Computed values

Formula & Space group & Case & experiment & Functional & Volume [Å³/atom] \\
\hline
Ag₅F₄Br & I4/m & - & - & r²SCAN & 16 \\
4H-Ag & - & [112̄0] axis strained uniaxially by +1% & unstrained Ag (P63/mmc): volume = 18.04 Å³/atom (diffraction) & GFN1-xTB (tight binding) & 19 \\
CoWZrSi₂ & I4̄m2 & - & - & GGA-PBEsol & 15 \\
TiTaHfCo₆Si₆ & Fmm2 & pressurized to 15 GPa & - & GGA-PBEsol & 12 \\
AlMn₃Ta₂ & P4/mmm & (110) in-plane biaxial strain of -1.2% & - & MACE-MPA-0 (machine-learned potential) & 14 \\
ZrMo2O8 & P-3m1 & at 3 GPa & ZrMo2O8 (C2/c) at ambient pressure: volume = 13.00 Å³/atom (diffraction) & SCAN+rVV10 & 13 \\
zinc-blende CdS & F4̄3m & - & volume = 24.81 Å³/atom (diffraction) & LDA & 24 \\
C₁₀H₂₀N₆NiO₈S₂ & P1̄ & pressurized to 2 GPa & C10H20N6NiO8S2 (P-1) at ambient pressure: volume = 9.36 Å³/atom (293 K, diffraction) & rVV10 & 8 \\